{"compound": "half-Heusler CoTiSb", "system": "+2.4% uniaxial strain along [110], other dimensions held", "method": "PET-MAD-S 1.6+D3(BJ) (machine-learned potential)", "strain energy [meV per atom]": 7.150, "σ (uniaxial, tension positive) [GPa]": 5.700}
{"compound": "CuLiS", "space_group": "#194", "system": "+1% biaxial strain in the (0001) plane", "method": "PBE+D3", "me* [m0]": 0.18}
{"compound": "Al2GaBN4", "space_group": "#25", "method": "r2SCAN", "me* [m0]": 0.34}
{"compound": "Li3P", "space_group": "#191", "method": "HSE06@PBE", "theoretical VBM–CBM gap [eV]": 1.60}
{"compound": "Cu2Ni4Ca2P5", "space_group": "#139", "method": "PBE", "cell parameter a [angstrom]": 3.903, "lattice parameter c [angstrom]": 24.33}
{"compound": "NbTaK2O6", "space_group": "#123", "method": "PBE", "cell parameter a [angstrom]": 4.025, "lattice parameter c [angstrom]": 8.051, "density [g/cm³]": 5.703, "average nearest-neighbour interatomic distance [angstrom]": 2.178, "minimum first-shell distance around Nb [angstrom]": 2.013, "longest center-to-vertex distance in the Nb coordination polyhedron [angstrom]": 2.013}
{"compound": "MgSc4P4O", "space_group": "P-43m", "method": "PBEsol", "density [g/cm³]": 3.080, "average nearest-neighbour interatomic distance [angstrom]": 2.198, "cell parameter a [angstrom]": 5.703, "average distance from the Sc site to its first coordination shell [angstrom]": 2.046}
{"compound": "Mn21B6Sn2", "space_group": "Fm-3m", "method": "PBE", "highest spin moment of any atom [μB]": 2.230}
{"compound": "NbTaAg2O6", "space_group": "#146", "system": "+1.5% biaxial strain in the (0001) plane", "method": "PBEsol", "cell parameter a [angstrom]": 5.561, "lattice parameter c [angstrom]": 13.60, "density [g/cm³]": 8.007, "average nearest-neighbour interatomic distance [angstrom]": 2.020, "minimum first-shell distance around Ag [angstrom]": 2.408, "longest center-to-vertex distance in the Ag coordination polyhedron [angstrom]": 2.418}
{"compound": "Cd4RbAs3", "space_group": "#166", "system": "+2% biaxial strain in the (0001) plane, other dimensions held", "method": "PBE", "strain energy [meV per atom]": 5.584, "mean in-plane stress σ∥ (positive = tensile) [GPa]": 1.734}
{"compound": "TiHf2N3", "space_group": "#12", "method": "PBE", "minimum first-shell distance around Hf [angstrom]": 2.197, "longest center-to-vertex distance in the Hf coordination polyhedron [angstrom]": 2.296}
{"compound": "tetragonal rutile VO2", "method": "PBEsol", "density of states N(E) averaged over approximately EF ± 0.2 eV [states/eV per atom]": 0.475, "near-EF spin polarization [%]": 92.02, "highest spin moment of any atom [μB]": 0.813}
{"compound": "ordered Hf0.25Ti0.75O2", "space_group": "#12", "method": "HSE06+D3(BJ)-ATM", "theoretical VBM–CBM gap [eV]": 3.44}
{"compound": "Zn3Hg2SeTe4", "space_group": "#44", "system": "+3% biaxial strain in the (001) plane", "method": "PBEsol", "mean atomic volume [Å³ per atom]": 29.9}
{"compound": "matlockite-type SrFCl", "space_group": "#129", "method": "PBE", "cell parameter a [angstrom]": 4.166, "lattice parameter c [angstrom]": 7.057, "density [g/cm³]": 3.852, "average nearest-neighbour interatomic distance [angstrom]": 2.721, "measured": "a = 4.129 Å (PbFCl type)"}
{"compound": "Hg2TeS", "space_group": "R-3m", "method": "SCAN", "density of states N(E) averaged over approximately EF ± 0.2 eV [states/eV per atom]": 0.545, "mean magnitude of the group velocity on the Fermi surface [10⁵ m/s]": 5.573}
{"compound": "WGeSi", "space_group": "#107", "system": "+3.38% shear strain between [100] and [001]", "method": "PBEsol", "density of states N(E) averaged over approximately EF ± 0.2 eV [states/eV per atom]": 0.171, "mean magnitude of the group velocity on the Fermi surface [10⁵ m/s]": 4.936, "strain energy [meV per atom]": 9.264, "tangential stress [GPa]": 6.179}
{"compound": "ordered Ge0.5Si0.5O2", "space_group": "#65", "system": "-1.2% uniaxial strain along [001]", "method": "PBE0@PBE", "theoretical direct band gap [eV]": 6.025}
{"compound": "L12 Ni3Fe", "space_group": "Pm-3m", "system": "+1% biaxial strain in the (001) plane", "method": "MACE-MPA-0 (machine-learned potential)", "mean atomic volume [Å³ per atom]": 11.3, "measured": "unstrained Ni3Fe (Pm-3m): volume = 11.14 Å³/atom (diffraction)"}
{"compound": "D022 NbAl3", "space_group": "I4/mmm", "method": "PBE", "minimum optical phonon frequency ω_min at the Γ point (imaginary modes negative) [cm⁻¹]": 167.6}
{"compound": "MoCr4N5", "space_group": "#187", "method": "PBEsol", "mean atomic volume [Å³ per atom]": 8.3}
{"compound": "Ni2Pt2GeSi3", "space_group": "#6", "system": "-2% biaxial strain in the (100) plane", "method": "MACE-MPA-0 (machine-learned potential)", "strain energy [meV per atom]": 7.498, "mean in-plane stress σ∥ (positive = tensile) [GPa]": -4.336}
{"compound": "AlSc2LuN4", "space_group": "#119", "method": "PBE", "remark": "doubtful: the gap is so narrow that the bands may be inverted", "me* [m0]": 0.19}
{"compound": "MoNbN2", "space_group": "#25", "system": "-2.4% biaxial strain in the (001) plane", "method": "optB88-vdW", "density of states N(E) averaged over approximately EF ± 0.2 eV [states/eV per atom]": 0.400, "strain energy [meV per atom]": 30.06, "mean in-plane stress σ∥ (positive = tensile) [GPa]": -19.19}
{"compound": "epsilon-FeSi", "space_group": "#198", "system": "+2.4% uniaxial strain along [001]", "method": "GW (G₀W₀@PBEsol)", "remark": "doubtful: the step to a band edge, which was taken from another method's bands, may not hold here", "theoretical direct band gap [eV]": 0.149, "measured": "unstrained FeSi (cubic FeSi (B20), P213): smallest direct gap = 0.07 eV (single crystal, 7 K, spectroscopic ellipsometry)"}
{"compound": "SnSi3Ge4", "space_group": "Amm2", "system": "-1.2% biaxial strain in the (001) plane", "method": "r2SCAN", "cell parameter a [angstrom]": 3.970, "cell parameter along the b axis [angstrom]": 7.953, "lattice parameter c [angstrom]": 11.48, "density [g/cm³]": 4.521, "average nearest-neighbour interatomic distance [angstrom]": 2.415, "minimum first-shell distance around Ge [angstrom]": 2.365}
{"compound": "ordered PtS0.75Se1.25", "space_group": "#156", "method": "optB88-vdW", "mean atomic volume [Å³ per atom]": 20.8}
{"compound": "LaBN2", "space_group": "#2", "system": "+3% biaxial strain in the (010) plane", "method": "PBEsol", "theoretical VBM–CBM gap [eV]": 1.98}
{"compound": "WMo3O12", "system": "sheet", "method": "r2SCAN", "cell parameter a [angstrom]": 3.844, "cell parameter along the b axis [angstrom]": 7.382, "average nearest-neighbour interatomic distance [angstrom]": 1.767, "vertical distance between the top and bottom atoms [angstrom]": 6.344, "minimum first-shell distance around Mo [angstrom]": 1.666, "longest center-to-vertex distance in the Mo coordination polyhedron [angstrom]": 2.120}
{"compound": "TaHfSSe3", "system": "2D form", "method": "AM05", "density of states N(E) averaged over approximately EF ± 0.2 eV [states/eV per atom]": 0.327}
{"compound": "ordered Cd0.5Zn0.5Te", "space_group": "#160", "system": "-3.6% biaxial strain in the (0001) plane, other dimensions held", "method": "PBE", "average nearest-neighbour interatomic distance [angstrom]": 2.669, "minimum first-shell distance around Cd [angstrom]": 2.768, "longest center-to-vertex distance in the Cd coordination polyhedron [angstrom]": 2.795}
{"compound": "GeGaSbTe4", "system": "2D form", "method": "PBE", "average nearest-neighbour interatomic distance [angstrom]": 2.889, "vertical distance between the top and bottom atoms [angstrom]": 10.79, "cell parameter a [angstrom]": 4.179, "mean bond length between the Ga site and its 6 nearest neighbours [angstrom]": 2.909}